formula; space group; case; method; remark; result; experiment
orthorhombic Zn2BeS2Te; Imm2; -; HSE06@PBE; -; calculated minimum direct band gap 2.217 eV; -
monoclinic PdCo3; C2/m; -; MACE-MPA-0 (machine-learned potential); without LO-TO splitting; top zone-centre optical mode 232 cm^-1; -
fcc Au; -; -0.8% uniaxial strain along [001]; PBEsol; -; "ρ_calc 19.24 g/cm3; mean nearest-neighbor separation 2.880 angstrom; smallest first-neighbour distance of gold 2.880 angstrom; d_max from Au to its first coordination shell 2.897 angstrom; average lateral strain 0.386 %"; unstrained Au (ccp, Fm-3m): density = 19.32 g/cm³ (293 K)
monoclinic ordered Zn3Mo0.5W0.5N4; Pm; -; HSE06@PBE; -; calculated Eg 3.68 eV; -
Mg2SnGeO6; R3; -; SevenNet-0 (machine-learned potential); -; "c44 60.02 GPa; isotropic Poisson ratio (VRH) 0.293; longitudinal wave speed cL in a polycrystal 6.913 km s⁻¹; S-wave velocity of the polycrystalline material 3.741 km s⁻¹; ΘD (elastic) 560.6 K"; -
trigonal Ni2PtMn3Sb3; P3m1; -1% biaxial strain in the (0001) plane; AM05; -; "electronic DOS in a window of about ±0.2 eV centered on the Fermi energy 0.245 states/eV per atom; spin polarisation in the vicinity of the Fermi level 89.67 %; highest spin magnetic moment among all atomic sites 3.603 μB"; -
orthorhombic TiNaSSe; Pmm2; +3% biaxial strain in the (001) plane, other dimensions held; LDA; -; calculated Eg 0.00 eV; -
rhombohedral GaIn2ScO6; R3; -; PBE; -; hole effective mass (harmonic mean over directions) 2.014 m₀; -
Sr2AgO4; I4/mmm; +1% uniaxial strain along [100]; PBE; doubtful; electronic DOS in a window of about ±0.2 eV centered on the Fermi energy 0.183 states/eV per atom; -
orthorhombic PdPt3Fe4; Cmmm; +1% biaxial strain in the (010) plane; PBE; -; "electronic DOS in a window of about ±0.2 eV centered on the Fermi energy 0.674 states/eV per atom; spin polarisation in the vicinity of the Fermi level -46.41 %; highest spin magnetic moment among all atomic sites 2.962 μB; strain-induced change in total energy 3.237 meV/atom; avg. in-plane stress (+ = tension) 3.901 GPa"; -
cubic PbHfO3; Pm-3m; -; PET-MAD-S 1.6 (machine-learned potential); -; average volume per atom 14.1 A^3/atom; PbHfO3 (Pbam): volume = 14.12 Å³/atom (diffraction)
2H delafossite GaCuO2; -; -; PBEsol; without LO-TO splitting; top zone-centre optical mode 749 cm^-1; GaCuO2 (rhombohedral delafossite, R-3m): highest zone-centre phonon = 729 cm⁻¹ (Raman spectroscopy)
tetragonal W4ZrN5; I4/m; -; MACE-MPA-0 (machine-learned potential); -; average volume per atom 11.0 A^3/atom; -
NaN3; C2/m; at 6 GPa; GW (G₀W₀@PBE); -; calculated Eg 7.79 eV; -
Sb2Se2Te; -; isolated sheet; PBEsol; doubtful; valence band maximum below the vacuum level 5.45 eV; -
orthorhombic NiIrGe; Amm2; -; r2SCAN; -; average volume per atom 13.4 A^3/atom; -
NiFe; P-6m2; -0.8% uniaxial strain along [1-100]; EAM (force field); -; average volume per atom 10.6 A^3/atom; unstrained NiFe (P4/mmm): volume = 11.49 Å³/atom (diffraction)
CaCu5-type Ni5La; P6/mmm; +1% biaxial strain in the (0001) plane; CHGNet 0.3.0 (machine-learned potential); -; average volume per atom 14.3 A^3/atom; unstrained Ni5La (P6/mmm): volume = 14.42 Å³/atom (diffraction)
orthorhombic Sn8AuAg; C222; -; MACE-MPA-0 (machine-learned potential); -; formation energy -0.02 eV/atom; -
rhombohedral FeRuBi2O6; R3; -; WC; -; "electronic DOS in a window of about ±0.2 eV centered on the Fermi energy 0.621 states/eV per atom; spin polarisation in the vicinity of the Fermi level 43.42 %; highest spin magnetic moment among all atomic sites 3.458 μB"; -
rhombohedral ordered Mg0.5Zn0.5O; R-3m; -; GW (G₀W₀@PBE); -; calculated Eg 4.19 eV; Mg0.5Zn0.5O (alloy): band gap = 4.5 eV (film, metastable solid solution)
tetragonal SiO2; I41/amd; -; revPBE; -; calculated Eg 6.19 eV; SiO2 (phase not stated): band gap = 9.0 eV (indirect)
Hf2ZrC3; P2/m; -; r2SCAN; -; "a-axis lattice constant 5.708 angstrom; lattice parameter b 3.295 angstrom; c 8.072 angstrom; ρ_calc 10.59 g/cm3; mean nearest-neighbor separation 2.325 angstrom; β angle of the conventional unit cell 90.02 deg"; -
ScGe2SbTe5; P3m1; -; LDA; -; calculated Eg 0.42 eV; -